Simulation summary

| Compound | Space group | Case | lab value | Theory | Result |
|---|---|---|---|---|---|
| potassium hexafluorobromate | R-3 | in the unit cell of KClF6 | - | HSE06 | computed direct gap E_g,dir 5.149 eV |
| InSbSSe2 | P3m1 | under +3% shear between [11-20] and [1-100] | - | HSE06+D3(BJ) | computed direct gap E_g,dir 0.739 eV; strain energy 1.741 meV per atom; stress in shear 0.752 GPa |
| Al3In2As3P2 | Imm2 | - | - | HSE06 | computed direct gap E_g,dir 1.896 eV |
| niobium(V) oxide | C2/m | +3% strain along the [001] axis, no transverse cell relaxation | unstrained Nb2O5 (orthorhombic T-phase, Pbam): band gap = 3.42 eV (powder, UV-vis spectroscopy) | HSE12s | computed direct gap E_g,dir 4.388 eV |
| CdNaP | F-43m | - | - | SCAN+rVV10 | computed direct gap E_g,dir 0.520 eV |
| NbInMg2O6 | R3 | - | - | HSE06 | computed direct gap E_g,dir 5.122 eV; m_h* (harmonic average over directions) 1.686 mₑ |
| MgZn2O3 | P3m1 | at 5 GPa | MgZn2O3 (alloy, P63mc): band gap = 3.99 eV (film, optical transmission) | HSE06 | computed direct gap E_g,dir 3.066 eV |
| In3AlN2PAs | P1 | -3% strain along the [001] axis, no transverse cell relaxation | - | HSE06 | computed direct gap E_g,dir 1.173 eV; strain energy 9.679 meV per atom; axial stress under uniaxial loading (tensile positive) -5.543 GPa |
| Ag2SiS3 | Cc | external pressure of 2 GPa | - | r2SCANh | computed direct gap E_g,dir 2.615 eV |
| HSF | P212121 | - | - | DD-r2SCANH | computed direct gap E_g,dir 4.923 eV |
| Al2Mg2CaSe6 | P1 | - | - | HSE06 | computed direct gap E_g,dir 2.901 eV |
| AlGaV2O8 | Cm | - | - | HSE06 | computed direct gap E_g,dir 3.866 eV |